With HSEsol, we obtain for Mg13ZnGe14Sb27P (space group P1, no. 1) a volume of 30 Å^3/atom.
Calculations on Ba2PdC4 (space group I4/mmm, no. 139) with DFT (r2SCAN) yield a crystal density of 4.54 g/cm3, an E_hull (compound itself excluded from the hull) of 91 meV per atom and a cohesive energy of 5.70 eV per atom.
Calculations on Hf24In7Ga8B24 (space group P321) with DFT (r2SCAN) yield a formation energy from the elements of -0.8 eV per atom.
Calculations on neutral V_O in Ca2Sc3HfO8 (space group Pmn21, no. 31) (O-rich) with DFT (r2SCAN) yield a formation energy of 6.0 eV.
With r²SCAN+rVV10, we obtain for BaSr4O5 (space group R-3m, no. 166) a net magnetization of 0.0 μB per atom.
With RPBE, we obtain for LiLu2Te4 (space group R-3m, no. 166) (remark: on (0001)) a PZC (RPBE) of 1.13 V and a double-layer capacitance (RPBE) of 12.7 μF/cm².
Calculations on Ag8MnGa7O8S8 (space group P1, no. 1) with DFT (r2SCAN) yield a formation energy from the elements of -1.0 eV per atom.
With DFT (r2SCAN), we obtain for the (301) surface of ScAg3Hg2 (space group P21/m, no. 11) an electron work function of 4.2 eV.
With DFT (r2SCAN), we obtain for W3TcAs8 (space group C2/m, no. 12) a crystal density of 10.21 g/cm3, a cohesive energy of 4.52 eV per atom and a DOS(E_F) of 0.34 per eV per atom.
Calculations on the (011) surface of Cr3O5 (space group Cmcm) with DFT (r2SCAN) yield an electron work function of 4.6 eV.
With DFT (r2SCAN), we obtain for the (0001) surface of Sr13Ca27Al2P28 (space group P3, no. 143) (remark: may be polar) a γ_surf of 0.6 J/m2.
Calculations on CaSO3 (space group P63, no. 173) with DFT (r2SCAN) yield a formation energy from the elements of -2.3 eV per atom. Measurements on CaSO3 (phase not stated) find a formation enthalpy of -1156 kJ/mol (298 K).
Calculations on Cs12Ag6Bi5AuCl36 (space group C2/m, no. 12) with HSEsol yield a net magnetization of 0.0 μB per atom.
Calculations on CaMgTiO4 (space group Pnma) with DFT (r2SCAN) yield a formation energy from the elements of -3.2 eV per atom.
With hybrid DFT (HSE06), we obtain for WSeS (space group Pnnm, no. 58) a calculated E_g (direct) of 1.78 eV. Measurements on WSeS (alloy, P63/mmc) find an optical gap of 1.77 eV (1 layer, micro-photoluminescence peak).
Calculations on the (010) surface of CsAgTe (space group P-1, no. 2) with r²SCAN+rVV10 yield an ionization potential of 3.8 eV.
Calculations on ScZr5Ru8Bi2 (space group P4/mmm, no. 123) with r²SCAN+rVV10 yield a formation energy from the elements of -0.5 eV per atom.
Calculations on Ba4MgHf3O11 (space group Pmmm, no. 47) with DFT (r2SCAN) yield a net magnetization of 0.0 μB per atom.
Calculations on V15OsB16 (space group P-4m2, no. 115) with DFT (r2SCAN) yield a net magnetization of 0.0 μB per atom.
With r²SCAN+rVV10, we obtain for Cu6Sn4Si6P12S (space group I-43m, no. 217) an E_hull (compound itself excluded from the hull) of 28 meV per atom.
With DFT (r2SCAN), we obtain for Ra2Ba2AcIn2SnO10 (space group P4/mmm, no. 123) (ISPIN = 1) a volume of 17 Å^3/atom.
Calculations on CoSbTe2 (space group Immm, no. 71) with r²SCAN+rVV10 yield a volume of 25 Å^3/atom.
Calculations on PdAu17In36H (space group Pmm2, no. 25) (ISPIN = 1) with DFT (r2SCAN) yield a formation energy from the elements of -0.3 eV per atom.
Calculations on CaB6 (space group Pm-3m, no. 221) (ISPIN = 1) with DFT (r2SCAN) yield an elastic shear modulus of 92.4 GPa and a Young modulus of 231 GPa. In experiments on CaB6 (Pm-3m), the Young's modulus is 451 GPa (298 K).
With hybrid DFT (HSE06), we obtain for TiGe3Si8N16 (space group Pm, no. 6) a net magnetization of 0.0 μB per atom.
Calculations on ScTiP2 (space group R-3m, no. 166) with r²SCAN+rVV10 yield a net magnetization of 0.0 μB per atom.
With r²SCAN+rVV10, we obtain for Cu3NiTe8 (space group P-3m1, no. 164) a crystal density of 7.64 g/cm3, an E_hull (compound itself excluded from the hull) of 34 meV per atom, a cohesive energy of 3.17 eV per atom and a DOS(E_F) of 0.57 per eV per atom.
Calculations on CaC2-type BaC2 with DFT (r2SCAN) yield a crystal density of 3.86 g/cm3, an E_hull (compound itself excluded from the hull) of 51 meV per atom and a cohesive energy of 5.84 eV per atom. When it is measured, the density is 3.895 g/cm³ (tetragonal, X-ray).
Calculations on Zr2Mo3C5 (space group P63/mmc) with DFT (r2SCAN) yield a calculated band gap E_g of 0.0 eV.
Calculations on Nd3Ni6Si2 (space group Im-3m) with DFT (r2SCAN) yield a formation energy from the elements of -0.5 eV per atom.
Calculations on the (201) surface of Y3Pd2 (space group P4/mbm, no. 127) with DFT (r2SCAN) yield a γ_surf of 1.1 J/m2.
With the study of a defect (r²SCAN+rVV10, against HSE06's band edges), we obtain for H_i in MgAl2SiSb4 (space group I-4, no. 82) a defect formation energy (DFE) with E_F at the center of the band gap, under defect-favoring growth conditions of 1.63 eV.